Calculated properties

Y2Cu2Sn (space group No. 65) / r2SCAN / magnetization M 0.00 μB per atom
Zr3Ir2In3 (space group No. 189) / r2SCAN / magnetization M 0.00 μB per atom
MnGe (space group P4/mmm) / r2SCAN / magnetization M 0.00 μB per atom; vs experiment: MnGe (cubic B20 (FeSi type), P213): saturation moment per atom 1 μB (ceramic, high-field magnetisation)
Cu5FeO8 (space group F-43m) / r²SCAN+U / magnetization M 0.21 μB per atom
Mg2Ag5Al (space group No. 123) / LDA / magnetization M 0.00 μB per atom
KNi2S2 (space group P-3m1) / r2SCAN (remark: the magnetic order is undecided) / magnetization M 0.06 μB per atom
diyttrium carbide (space group No. 166) / LDA / magnetization M 0.00 μB per atom
La2PtCu3 (space group No. 69) / r2SCAN / magnetization M 0.00 μB per atom
BiAl7V24O72 (space group No. 2) / r2SCAN / magnetization M 0.00 μB per atom
MnSi17N24 (space group No. 6) / r2SCAN / magnetization M 0.00 μB per atom
Sr5P8 (space group No. 12) / r2SCAN / magnetization M 0.00 μB per atom
Ca12HfTi11(BO3)24 (space group No. 2) / r2SCAN / magnetization M 0.00 μB per atom